formula & space group & case & functional & atomic volume [Å^3/atom] & measured \\
\hline
CrPdPt2 & P4/mmm, #123 & - & r²SCAN+rVV10 & 14.5 & - \\
C49 Si2Zr & - & under 3 GPa & HSE06 hybrid DFT & 16.2 & Si2Zr (Cmcm) at ambient pressure: volume 16.71 Å³/atom (diffraction) \\
SnSiO4 & I-4 & at 10 GPa & HSE06 hybrid DFT & 12.4 & - \\
scrutinyite (O2Pb) & - & under uniaxial strain of -0.5% in the [100] direction & HSE12+SOC & 13.3 & unstrained O2Pb (Pbcn): volume 13.49 Å³/atom (diffraction) \\
HfZr2Au & P4/mmm & - & BLYP & 22.3 & - \\
AgCu2Pt4Ti3 & Pmmm, #47 & - & MACE-MPA-0 (machine-learned potential) & 15.2 & - \\
Pb2S3Sr & P-3m1, #164 & - & WC & 26.5 & - \\
AlB2-type B2Zr & - & +1% isotropic strain within the (10-10) plane & HSE06 hybrid DFT & 10.3 & unstrained B2Zr (P6/mmm): volume 10.18 Å³/atom (diffraction) \\